Within HSE06, NpY<sub>3</sub>Li<sub>4</sub>Te<sub>8</sub> in R-3m is found to have a calculated energy gap of 1.2 eV.

Rh<sub>2</sub>Y<sub>2</sub>Ge in C2/c was studied in HSE06, where its calculated energy gap equals 0.0 eV.

Measurements on Ag5SbS4 (Cmc21) find a band gap of 1.62 eV (stephanite, powder, diffuse reflectance spectroscopy). Within HSE06, Ag5SbS4 in Cmc21 is found to have a calculated energy gap of 1.6 eV.

Within r2SCAN+rVV10, PdTeS in P3m1 is found to have a calculated energy gap of 0.0 eV.

Within r2SCAN, Sn<sub>3</sub>Zr<sub>2</sub>Sc<sub>4</sub>N<sub>3</sub> in C2/c is found to have a calculated energy gap of 0.0 eV.

CaSbTe<sub>2</sub>F in P4/nmm was studied in HSE06, where its calculated energy gap equals 0.0 eV.

OsRa<sub>3</sub>O<sub>7</sub> in P4/mbm was studied in HSE06, where its calculated energy gap equals 0.9 eV.

Within HSE06, CsCoCl3 in P63/mmc is found to have a calculated energy gap of 4.3 eV.

C<sub>7</sub>H<sub>7</sub>NO<sub>2</sub> in P2<sub>1</sub> was studied in HSE06, where its calculated energy gap equals 4.8 eV.

Within HSE06, CaCo2AsN in Cmcm is found to have a calculated energy gap of 0.0 eV.

ZnLa<sub>2</sub>Sb<sub>4</sub> in P-4m2 was studied in r2SCAN+rVV10, where its calculated energy gap equals 0.0 eV.

Y<sub>2</sub>PmTl<sub>3</sub>S<sub>6</sub> in C2/m was studied in HSE06 (remark: 4f levels left out), where its calculated energy gap equals 2.2 eV.

V<sub>3</sub>SnCl<sub>8</sub> in R-3m was studied in HSE06, where its calculated energy gap equals 3.4 eV.

PuNaCl<sub>5</sub> in C2/c was studied in HSE06, where its calculated energy gap equals 2.4 eV.

Within HSE06, Na3ScNp2S6 in C2/m is found to have a calculated energy gap of 1.3 eV.

Within HSE06, PdBiAgSe<sub>3</sub> in P2<sub>1</sub>2<sub>1</sub>2<sub>1</sub> is found to have a calculated energy gap of 1.0 eV.

Within HSE06, rhombohedral KRb4Cs3F8 in R-3m is found to have a calculated energy gap of 7.4 eV.

Within r2SCAN+rVV10, TbTlP<sub>2</sub>Se<sub>6</sub> in P2<sub>1</sub> (remark: 4f levels left out) is found to have a calculated energy gap of 1.7 eV.

GaIn<sub>2</sub>Y<sub>5</sub> in Pbam was studied in r2SCAN, where its calculated energy gap equals 0.0 eV.

BaCeP<sub>2</sub>O<sub>8</sub> in C2 was studied in HSE06, where its calculated energy gap equals 3.0 eV.

Within HSE06, NpPbNaBr<sub>6</sub> in P-31c is found to have a calculated energy gap of 3.6 eV.

Within r2SCAN, Pt<sub>5</sub>CaB<sub>2</sub> in Immm is found to have a calculated energy gap of 0.0 eV.

YCs<sub>2</sub>F<sub>5</sub> in P4/mmm was studied in HSE06, where its calculated energy gap equals 8.2 eV.

Within r2SCAN, RuMoNb<sub>2</sub> in P4/mmm is found to have a calculated energy gap of 0.0 eV.